DFT (PBEsol) gives Fe2CoNi (P2/m) an atomic volume of 10.7 Å3/atom.
rigid-ion Morse (force field) gives silicon(IV) oxide (I4/mmm) an atomic volume of 17.7 Å3/atom. Measurements on SiO2 (P3221) find a volume of 12.55 Å³/atom (diffraction).
DFT (PBE) gives VCrH (Cm) (+4.5% biaxial strain parallel to (001)) an atomic volume of 9.5 Å3/atom.
rev-vdW-DF2 gives alpha-tin(II) oxide (P4/nmm) (+1.2% biaxial strain parallel to (001)) an atomic volume of 18.2 Å3/atom. Experiment gives unstrained SnO (P4/nmm) a volume of 17.46 Å³/atom (diffraction).
PET-OMAD-S (machine-learned potential) predicts that NaCl-type thallous bromide has an atomic volume of 35.2 Å3/atom. Experiment gives TlBr (Pm-3m) a volume of 31.52 Å³/atom (diffraction).
SevenNet-l3i5 (machine-learned potential) predicts that FeNiB2 (Pmc21) has an atomic volume of 8.1 Å3/atom.
MACE-MPA-0 (machine-learned potential) gives CoNi2Cu2 (R3m) (-0.5% biaxial strain parallel to (0001)) an atomic volume of 11.2 Å3/atom.
PET-OMAD-S (machine-learned potential) predicts that Mg2Zn2Se3Te (Pm) has an atomic volume of 25.7 Å3/atom.